| Formula | Symmetry | Method | Result | lab value |
|---|---|---|---|---|
| MgPt$_{3}$ | Pm-3m | r2SCAN meta-GGA | formation energy -0.6 eV/atom | formation enthalpy -178 kJ/mol (powder, 298 K, solution calorimetry in tin) |
| ThMg$_{2}$ | P6$_{3}$/mmc | r2SCAN meta-GGA | magnetic moment 0.0 μB/atom | - |
| NaAsSe$_{2}$ | Pm | r2SCAN+rVV10 | volume 25 Å³/atom | NaAsSe2 (Pc): volume 25.47 Å³/atom (100 K, diffraction) |
| Mn$_{3}$GaB | Pm-3m | r2SCAN meta-GGA | root-mean-square Fermi velocity 5.22 10⁵ m/s; excess of the majority spin's squared plasma frequency over the minority's 11.3 eV² | - |
| rhombohedral GeSe | - | HSE06 hybrid DFT | computed least direct gap 0.67 eV | GeSe (Pnma): smallest direct gap 1.15 eV (single crystal, room-temperature absorption) |
| SrCd2In | P4/mmm | DFT (PBEsol) | formation energy -0.2 eV/atom | - |
| Zr$_{5}$Sb$_{3}$As | P6$_{3}$/mcm | PBEsol, at 300 K with vibrations | volume at 300 K with vibrations by PBEsol 20.84 Å³ per atom | - |
| Li$_{2}$BiO$_{2}$(OH) | P2$_{1}$/m | r2SCAN with spin-orbit coupling | band gap with spin-orbit coupling in r2SCAN 1.34 eV | - |